β-Ca2SiO4 (P21/c): calculated and measured properties

Bulk modulus: expt.: 103 GPa (powder) | calculated: LDA 119 GPa; r²SCAN 109 GPa; r2SCAN+rVV10 114 GPa
Thermal expansion at 300 K: expt.: 14.36 10⁻⁶/K (β, 298 to 1273 K) | calculated: r²SCAN 13 10⁻⁶/K; r2SCAN, quasi-harmonic to first order 12.1 10⁻⁶/K
Volume: expt.: 12.24 Å³/atom (diffraction); 12.33 Å³/atom (diffraction); 12.38 Å³/atom (diffraction); 12.37 Å³/atom (diffraction) | calculated: LDA 11.67 Å³/atom; HSE 12.34 Å³/atom; r2SCAN0 12.11 Å³/atom; r²SCAN 12.26 Å³/atom; r2SCAN+rVV10 12.12 Å³/atom